Computed values

- CoAs [P63/mmc]: SevenNet-l3i5 (machine-learned potential) volume 13.8 A^3/atom [experiment: CoAs (Cmcm): volume 13.43 Å³/atom (diffraction)]
- Sc2Se2Te [R3m, no. 160]: rev-vdW-DF2 (remark: doubtful: the gap is so narrow that the bands may be inverted) electron effective mass m* 0.45 m₀
- In6AlN2As5 [Cm]: PET-OMat-S (machine-learned potential) bulk modulus B 61 GPa
- Co3Pt3Cu2 [R3m]: EAM (force field) GH 54.14 GPa, aggregate Young's modulus Y (VRH) 147.9 GPa, C11 273.6 GPa, C12 149.2 GPa, C13 128.7 GPa, C33 290.1 GPa
- LaLuAl2O6 [I-42m, no. 121], +2.4% biaxial strain in the (100) plane, other dimensions held: PET-OMat-S (machine-learned potential) strain-induced change in total energy 17.41 meV atom⁻¹, average in-plane stress (σxx + σyy)/2 (tensile > 0) 10.36 GPa
- In4GaAlP6 [Cm]: GGA-PBEsol (remark: doubtful) εs 13.3
- PVO4 [Cmmm, no. 65]: GGA-PBEsol (remark: not the ground state) DOS near EF (about ±0.2 eV) 0.375 states/eV per atom, spin polarization near the Fermi level 80.00 %, GH 151.0 GPa, aggregate Young's modulus Y (VRH) 380.4 GPa
- HfNbN2 [P-3m1, no. 164]: SevenNet-0 (machine-learned potential) bulk modulus B 298 GPa
- TiO2 (titanium dioxide) [P3221, no. 154]: r²SCAN computed smallest valence-to-conduction band gap at the same k-point 3.989 eV [experiment: TiO2 (anatase, I41/amd): smallest direct gap 3.5 eV]
- GaAlPSb [Pmm2, no. 25]: HSE (remark: doubtful: the step to a band edge, which was taken from another method's bands, may not hold here) computed electronic band gap 0.91 eV
- EuZnSe2 [R-3m]: GGA-PBE heat of formation -1.13 eV per atom
- ordered Mg0.25Zn0.75O [P3m1, no. 156]: GGA-PBE volume 12.3 A^3/atom
- KNiP3O9 [R3, no. 146]: GGA-PBE maximum spin magnetic moment on a single atom 1.641 μ_B
- Ni4InBi [F-43m, no. 216]: GGA-PBEsol volume 14.3 A^3/atom
- CuSnO2 [P4mm]: PBE+D3(BJ) (remark: doubtful) mass density 5.716 g/cm^3, c-axis lattice parameter 4.231 Å
- VN (vanadium nitride) [P63mc, no. 186], at 9 GPa: GGA-PBE (remark: doubtful: it includes the strain energy of another functional's geometry) enthalpy referenced to the rock salt (B1) polymorph 265.7 meV atom⁻¹
- La3Re2O10 [C2/m, no. 12], -1.5% biaxial strain in the (001) plane: LAK maximum spin magnetic moment on a single atom 0.351 μ_B
- Na2Li2TeSe [R3m]: HSE06@PBE computed smallest valence-to-conduction band gap at the same k-point 2.906 eV
- CrNbO4 [Cmmm]: r²SCAN (remark: doubtful: it includes the strain energy of another functional's geometry) heat of formation -2.60 eV per atom
- BiGaO3 [R3c, no. 161]: MACE-MPA-0 (machine-learned potential) GH 40.21 GPa, aggregate Young's modulus Y (VRH) 106.8 GPa, C11 215.8 GPa, C12 110.6 GPa, C13 36.96 GPa, C33 163.0 GPa
- Ag2PdO2 [Immm, no. 71], +1.2% biaxial strain in the (001) plane: GGA-PBE strain-induced change in total energy 1.954 meV atom⁻¹, average in-plane stress (σxx + σyy)/2 (tensile > 0) 1.926 GPa
- Ga4AlAs4Sb [Imm2, no. 44]: PBE+D4 volume 23.9 A^3/atom
- IrO2 [P42/mnm]: SevenNet-0 (machine-learned potential) (remark: without LO-TO splitting) top zone-centre optical mode 676 cm-1 [experiment: highest zone-centre phonon 752 cm⁻¹ (rutile, Raman scattering)]
- Ag6GeCrS8 [Pm, no. 6]: GGA-PBEsol average distance from the Cr site to its 4 nearest neighbors 2.102 Å
- ordered Cd0.5Zn0.5Te [P3m1, no. 156]: vdW-DF-cx GH 15.02 GPa, aggregate Young's modulus Y (VRH) 40.63 GPa, C11 65.64 GPa, C12 37.24 GPa, C13 31.15 GPa
- Ge2ZrTiO6 [R3m, no. 160]: MACE-MPA-0 (machine-learned potential) elastic Debye temperature θD 357.8 K
- BAlAsSb [R3m, no. 160]: SevenNet-l3i5 (machine-learned potential) GH 30.80 GPa, aggregate Young's modulus Y (VRH) 80.10 GPa, C11 107.4 GPa, C12 40.85 GPa, C13 44.02 GPa, C33 132.8 GPa
- CsInSeTe [Fmmm, no. 69]: PET-OMAD-S (machine-learned potential) GH 10.90 GPa, aggregate Young's modulus Y (VRH) 27.27 GPa, Poisson's ratio (Voigt–Reuss–Hill average) 0.251, aggregate compressional wave velocity VP 2.472 km s⁻¹, vt (polycrystal) 1.426 km s⁻¹, elastic Debye temperature θD 143.8 K
- ZrGeSi2O8 [P3, no. 143], at 2 GPa: GLLB-SC electron effective mass m* 0.75 m₀
- BaNi2As2 [C2/m, no. 12]: DFT-LDA DOS near EF (about ±0.2 eV) 0.748 states/eV per atom
- cubic perovskite lanthanum aluminate, -2% biaxial strain in the (111) plane: PBE+D4 computed electronic band gap 3.53 eV [experiment: unstrained LaAlO3 (phase not stated): band gap 5.8 eV]
- Ca2ScNbO6 [P4/mmm]: rSCAN volume 13.0 A^3/atom